First-principles data

According to DFT (PBEsol), Ag2TaAsO6 (space group P-1) has a calculated minimum direct band gap of 1.750 eV.
At the GW (G₀W₀@PBE) level, KHf2N3 (space group P-3m1) shows a calculated minimum direct band gap of 3.348 eV.
According to DD-r2SCANH, zircon-type LuVO4 (space group I41/amd) (-1.2% uniaxial strain along [001]) has a calculated minimum direct band gap of 5.500 eV. Measurements on unstrained LuVO4 (I41/amd) find a band gap of 3.76 eV (optical absorption).
At the HSE06 hybrid DFT level, InCa2PN4 (space group Pmn2_1, No. 31) shows a calculated minimum direct band gap of 2.119 eV and a harmonic mean of the directional hole effective masses of 2.037 m_e.